First-principles data

WMoS2Se2 (P3m1), biaxially strained by +1% in the (0001) plane; CHGNet 0.3.0+D3(BJ) (machine-learned potential); volume: 18.9 Å³ per atom
B3NPAs (Cm), under 5 GPa; PBEsol; volume: 10.0 Å³ per atom
Mg2CdWO6 (Imm2); r²SCAN; volume: 14.9 Å³ per atom
triniobium germanide (Pm-3m); r²SCAN; volume: 17.1 Å³ per atom [measured: Nb3Ge (Pm-3n): volume = 17.25 Å³/atom (diffraction)]
Bi2Sb2Se3STe2 (Pm); PET-OMAD-S+D3(BJ) (machine-learned potential); volume: 26.8 Å³ per atom
Zr3Ti2Si3 (P63/mcm); revTPSS; volume: 17.2 Å³ per atom
1T-titanium(IV) selenide; rev-vdW-DF2; volume: 21.4 Å³ per atom [measured: volume = 21.80 Å³/atom (diffraction)]
InAuO (Cmme), under 12 GPa; PBEsol (remark: doubtful: it relaxed to a cell whose proportions differ from the given one's by over 8%); volume: 16.3 Å³ per atom
Mg2CdO3 (Immm), +1.5% biaxial strain in the (001) plane; PET-OMat-S+D3(BJ) (machine-learned potential); volume: 11.0 Å³ per atom
CdPbSeTe (P3m1); PET-OMAD-S (machine-learned potential); volume: 36.7 Å³ per atom
GeSi7 (Amm2), at 4.5 GPa; GFN1-xTB (tight binding); volume: 21.2 Å³ per atom
tetragonal barium titanium oxide (P4mm); r²SCAN; volume: 13.0 Å³ per atom [measured: volume = 12.85 Å³/atom (diffraction)]
copper(II) oxide (P42/mnm); r²SCAN; volume: 11.7 Å³ per atom [measured: CuO (C2/c): volume = 9.85 Å³/atom (diffraction)]
MnFe2Ni3 (P4/mmm), biaxially strained by -1.6% in the (001) plane; LDA; volume: 10.0 Å³ per atom
Sc2InGaO6 (R3); PBEsol; volume: 11.4 Å³ per atom
SiSn (I-4m2); GFN1-xTB (tight binding); volume: 18.9 Å³ per atom
Au2In3Sn (R-3m), R-3m atomic arrangement with 50% mixed pairs; r²SCAN; volume: 24.0 Å³ per atom
TaSiCSn (P3m1); PBEsol; volume: 16.4 Å³ per atom
AlTaSe4 (P2/m); PBE+D3(BJ); volume: 21.9 Å³ per atom
FePt2Ni (P4/mmm), under 4.5 GPa; SevenNet-l3i5 (machine-learned potential); volume: 13.5 Å³ per atom
Ga2AlInSb4 (Pmm2); PET-OMat-S (machine-learned potential); volume: 31.6 Å³ per atom
CaAs2O6 (P-31m); PET-OMat-S (machine-learned potential); volume: 12.0 Å³ per atom
Re3B (Cmcm), +1% uniaxial strain along [010]; PBE; volume: 12.6 Å³ per atom [measured: unstrained Re3B (Cmcm): volume = 12.21 Å³/atom (diffraction)]
HfSiN2O (Cc); SevenNet-0+D3(BJ) (machine-learned potential); volume: 15.1 Å³ per atom
Ti2CoCu (Pm); PET-OMat-S (machine-learned potential); volume: 13.7 Å³ per atom
FeCoMnNi (Pmmm), -2% uniaxial strain along [100]; PBEsol; volume: 10.3 Å³ per atom
A15 V3Si (Pm-3n), -1% biaxial strain in the (001) plane; MACE-MPA-0 (machine-learned potential); volume: 12.5 Å³ per atom [measured: unstrained V3Si (Pm-3n): volume = 13.03 Å³/atom (diffraction)]
AgIn2 (I4/mcm); PET-OMat-S (machine-learned potential); volume: 25.4 Å³ per atom [measured: volume = 22.17 Å³/atom (diffraction)]
Si2CGe (R3m); GFN1-xTB (tight binding); volume: 16.6 Å³ per atom
BiVSe4 (Cm), under 0.5 GPa; PBE+D3(BJ); volume: 22.8 Å³ per atom
GeGa2Se2Te2 (I-4m2); PBE; volume: 25.5 Å³ per atom
GeSi2O6 (C222), -1.6% biaxial strain in the (010) plane; PET-OMAD-S (machine-learned potential); volume: 14.5 Å³ per atom